Calculated properties

Ra2NiScPO3 (P4/nmm) by DFT-r2SCAN -> net magnetic moment 0.00 μB per atom
Zr2Be2In (P4/mbm), treated as non-magnetic by DFT-r2SCAN -> density 6.26 g/cm³, cohesive energy 4.62 eV/atom, states at Fermi level 0.439 per eV per atom
Ti6PtSb (Pm-3), (1 1 0) surface plane by DFT-r2SCAN -> surface energy 2.02 J/m²
Sb2Se (P-3m1) by r²SCAN+rVV10 -> net magnetic moment 0.00 μB per atom
BaAl2Te2Se2 (Cccm) by r²SCAN+rVV10 -> net magnetic moment 0.00 μB per atom
CaPdF4 (I4/mcm) by DFT-r2SCAN -> volume 13.4 Å³ per atom
NaV3O8 (P2_1/m) by DFT-HSE06 -> computed least direct gap 3.44 eV, density 3.33 g/cm³, energy above competing phases 2 meV/atom
barium tetragermanate-type BaSi4O9 (P321) by DFT-r2SCAN (remark: without LO-TO splitting) -> highest zone-center phonon frequency 1075 cm⁻¹
Fe5Si2B (I4/mcm), (1 0 1) surface plane, slab: large by RPBE -> adsorption energy of H by RPBE -0.519 eV
HoY3Fe4Ge8O28 (P1) by DFT-PBEsol -> formation energy -2.06 eV per atom
AgPtSbS2 (Cmc2_1), (1 1 1) surface plane by DFT-r2SCAN -> surface energy 0.58 J/m²
Ca2Zn7 (R-3m), (0001) surface plane by DFT-r2SCAN -> work function 2.62 eV
YbNi4P2 (P4_2/mnm) by DFT-r2SCAN -> elongation of the equilibrium shape 1, flatness of the equilibrium shape 1.03, mean surface energy of the equilibrium shape 1.67 J/m², formation energy of a 5 nm particle -0.652 eV per atom, sphericity of the equilibrium shape 0.95, share of the equilibrium shape on {001} 3.4 %
YNi3Si2 (C2/m), (2 0 1) surface plane by DFT-r2SCAN -> surface energy 2.00 J/m²
M-fergusonite SmNbO4 by DFT-r2SCAN -> static dielectric constant 20.0 [lab value: static permittivity 17.3 (polycrystal, 95.6% dense, Hakki-Coleman microwave resonator)]
TiV2Se4 (C2/m), (2 0 -1) surface plane by DFT-r2SCAN -> adsorption energy of COOH by r2SCAN -0.32 eV, adsorption energy of HCOO by r2SCAN -1.72 eV, adsorption energy of COOH less that of HCOO by r2SCAN 1.395 eV
Ge2P2S6 (Pc), (0 1 0) surface plane by band alignment in G0W0 (on r²SCAN's bands) -> ionisation energy by G0W0 6.90 eV, electron affinity by G0W0 at the most stable face 3.62 eV
beta1-NiZn by DFT-r2SCAN -> mean energy of a set of vacancies 1.26 eV
Tl2PbHfSe4 (C2/c), neutral Se vacancy by r²SCAN+rVV10 -> change of the net moment by a vacancy 0.00 μB
hexagonal SrNiO3 by DFT-HSE06 -> computed band gap 3.14 eV
TlAsO2 (Pbcm) by DFT-HSE06 -> computed least direct gap 3.48 eV, computed band gap with spin-orbit coupling 3.28 eV
PdAl7W12O48 (P1) by DFT-r2SCAN (remark: the magnetic order is undecided) -> largest atomic moment 0.57 μB, magnetisation 0.01 T, lead of parallel spins over the best other order 0.0 meV per magnetic atom
Th2NiP2 (P63/mmc), (11-28) surface, no spin by DFT-r2SCAN -> work function 3.02 eV
Co4Ni3 (P6_3/m) by DFT-PBEsol -> shear modulus 111 GPa, Young's modulus 289 GPa